| crystal | symmetry | system | functional | average volume per atom [Å³/atom] | experiment |
|---|---|---|---|---|---|
| HfZrSi2O8 | I-4 | +2.4% biaxial strain in the (001) plane | PET-OMat-S (machine-learned potential) | 10 | - |
| rubidium aluminate | #122 | - | hybrid DFT (HSE06) | 16 | RbAlO2 (Fd-3m): volume = 15.47 Å³/atom (diffraction) |